Q: What does HSE06 give for Al_Sn^0 in rhombohedral cadmium aluminum tin oxide (CdAl2SnO6) (R3, no. 146) (supercell of 40 atoms)?
A: The theoretical widest gap near the Fermi level is 3.811 eV, the theoretical gap between filled and empty levels is 0.000 eV, the net spin moment of the cell is 1 μB and the largest spin moment on one atom is 0.107 μB.

Q: What does vdW-DF-cx give for V_S^0 (next to 1 Al, 2 Cr and 1 Zn) in orthorhombic zinc chromium aluminum sulfide (ZnCrAlS4) (Imma, no. 74) (28-atom supercell, referenced to the pure elements) (remark: doubtful: it includes the strain energy of another functional's geometry)?
A: The formation energy is 4.03 eV.

Task: estimate the PBEsol result for a (1 1 0) slab of tetragonal Hf-Pd-Ag compound Hf2Pd3Ag (P4mm, no. 99) (thickness t = 7.3 Å).
Answer: surface energy 1.69 J/m2

Q: What does HSE06 give for a (11-20) slab of trigonal Hg2 Se1 Te3 Zn2 (P3m1, no. 156) (thickness t = 10.9 Å)?
A: The ionization energy is 5.60 eV.

Q: What does r²SCAN+SOC give for a (1 0 0) slab of orthorhombic Ga1 In1 N1 Sb1 (Pmn2_1, no. 31) (thickness t = 7.6 Å)?
A: The ionization energy is 4.97 eV.

Task: estimate the PBEsol result for a (010)-oriented slab of Sr-Ca-Ga compound SrCaGa2 (thickness ≈ 8 Å, indices referred to the ordered cell, Mg substituted for the outermost Ca).
Answer: mean distance to the nearest neighbour 2.847 Å, height between the outermost atoms 6.523 Å and distance from a replaced site to the nearest atom of the rest of the film 2.866 Å

Task: estimate the vdW-DF3-opt1 result for Ag2Zn2Sn (P4/mbm).
Answer: density of states within about 0.2 eV of the Fermi level 0.317 states/eV per atom

Q: What does MACE-MPA-0 (machine-learned potential) give for orthorhombic Bi3 La4 Mg4 O2 Sb1 (Amm2, no. 38)?
A: The transverse speed of sound in a polycrystal is 1.930 km/s and the elastic Debye temperature is 220.5 K.

Q: What does r²SCAN+D3(BJ)-ATM give for a (11-20) slab of rhombohedral B2 Ga2 In1 P5 (R3m, no. 160) (thickness t = 5.4 Å) (remark: doubtful: the cells may differ in a second way, such as a distortion that only some of them made, so their differences needn't come from the stated change)?
A: The electron affinity is 4.39 eV.

Task: estimate the optB88-vdW result for Sb_Hf in tetragonal hafnium germanide (Hf2Ge) (I4/mcm, no. 140) (site fraction 1/16) (remark: doubtful: it includes the strain energy of another functional's geometry).
Answer: substitution energy 2.21 eV

Task: estimate the PBEsol result for La6RhCo (R-3).
Answer: volume 31.9 Å³/atom

Q: What does HSE06 give for tetragonal Ta-W-Au compound TaWAu (P4/nmm, no. 129)?
A: The theoretical band gap is 0.00 eV.

Q: What does PBEsol give for a neutral Ir vacancy in Fe7Ir (I4/mmm) (32-atom cell)?
A: The density of states within about 0.4 eV of the Fermi level is 0.961 states/eV per atom, the spin polarisation near the Fermi level is 13.77 %, the net spin moment of the cell is 67.84 μB and the largest spin moment on one atom is 2.501 μB.

Q: What does PBEsol give for a (1 0 0) slab of tetragonal W-Ni compound WNi3 (I4/mmm, no. 139) (thickness t = 5.3 Å)?
A: The surface energy is 3.14 J/m2.

Q: What does r²SCAN+SOC give for Mn_Ti in cubic Ti-Ta-Cr compound TiTaCr4 (F-43m, no. 216) (site fraction 1/4)?
A: The density of states within about 0.4 eV of the Fermi level is 0.679 states/eV per atom, the net spin moment of the cell is 4.455 μB, the largest spin moment on one atom is 3.579 μB and the largest orbital moment on one atom, in size is 0.005 μB.

Q: What does vdW-DF-cx give for Tl_In (4-fold site) in orthorhombic barium indium oxide (Ba2In2O5) (Ima2, no. 46) (x_Tl = 12.5%)?
A: The theoretical widest gap near the Fermi level is 0.878 eV and the theoretical gap between filled and empty levels is 0.878 eV.
In the lab, Ba2In2O5 (Ima2) shows an optical gap of 2.94 eV (at an unstated temperature, by diffuse reflectance spectroscopy, on a polycrystal).

Task: estimate the HSE06 result for a (1 1 0) slab of tetragonal Sc-Ru-In compound Sc5Ru4In (P4/mmm, no. 123) (thickness t = 9.1 Å).
Answer: density of states within about 0.2 eV of the Fermi level 0.487 states/eV per atom

Task: estimate the r²SCAN result for orthorhombic tungsten chromium oxide (WCrO4) (Cmmm, no. 65) (remark: not the ground state).
Answer: net magnetic moment 0.54 μB/atom

Q: What does PBEsol give for Se_S^0 (site 2 of 2) in monoclinic Cd6 S2 Se1 Te3 (Cm, no. 8) (supercell of 36 atoms)?
A: The mean outward shift of the defect site's first shell of neighbours is 0.088 Å and the largest shift of a host atom is 0.097 Å.

Task: estimate the PET-OMAD-S (machine-learned potential) result for HfTi4C2N3 (C2/m).
Answer: bulk modulus 250 GPa

Q: What does N12 give for Co_Rh in tetragonal Hf-Rh-Ni compound HfRhNi2 (P4/mmm, no. 123) (site fraction 1/8)?
A: The density of states within about 0.4 eV of the Fermi level is 0.884 states/eV per atom, the spin polarisation near the Fermi level is -12.55 %, the net spin moment of the cell is 2.487 μB and the largest spin moment on one atom is 0.708 μB.

Q: What does r²SCAN give for Au substituting for Pd (site 1 of 3) in La2Pd4As3P (P-4m2) (1 in 16)?
A: The substitution energy is 0.78 eV.

Q: What does PBEsol give for Br substituting for O (site 5 of 5) in BaTiO3 (C2221) (1 in 18)?
A: The substitution energy is 4.07 eV.

Q: What does HSE06 give for Ni_B in monoclinic B1 Ba1 F3 O1 (P2_1/c, no. 14) (site fraction 1/8)?
A: The lattice constant a is 4.727 Å, the lattice constant b is 15.75 Å, the lattice constant c is 4.450 Å, the mean distance from the doped site to its 4 nearest neighbours is 1.800 Å and the change in volume per atom is 3.013 %.

Task: estimate the HSE06 result for Lu_Au in A15 V3Au (x_Lu = 25%).
Answer: density of states within about 0.4 eV of the Fermi level 0.804 states/eV per atom

Q: What does PBEsol+DMFT give for tetragonal Ti-Mn-Au compound Ti4MnAu3 (P4/mmm, no. 123)?
A: The largest lasting moment of a d shell in the paramagnet is 0.465 μB and the largest instantaneous moment of a d shell is 1.801 μB.

Task: estimate the r²SCAN result for Cd2ZnNAs (P21/m).
Answer: formation energy 0.15 eV/atom

Task: estimate the PBEsol result for a (1 0 0) slab of monoclinic N2 S2 Sr5 (C2/m, no. 12) (thickness t = 11.3 Å).
Answer: surface energy 0.44 J/m2

Q: What does AM05 give for In_i^0 in tetragonal Al1 As1 In2 Sb2 (I-4m2, no. 119) (supercell of 30 atoms)?
A: The theoretical gap between filled and empty levels is 0.000 eV.

Q: What does r²SCAN give for V_Cl^0 in rhombohedral rubidium lithium yttrium chloride (RbLi2YCl6) (R-3, no. 148) (40-atom supercell, referenced to the pure elements)?
A: The formation energy is 4.80 eV.

Q: What does r²SCAN give for a neutral Ga vacancy (site 2 of 4) in InGa4AsSb4 (Cm) (30-atom cell)?
A: The theoretical gap between filled and empty levels is 0.000 eV.

Q: What does r²SCAN give for Mo_Ta in trigonal tantalum tungsten nitride (Ta2WN3) (P31m, no. 157) (site fraction 1/12)?
A: The lattice constant a is 5.196 Å, the lattice constant c is 2.892 Å, the mean distance from the doped site to its 6 nearest neighbours is 2.170 Å and the change in volume per atom is 0.068 %.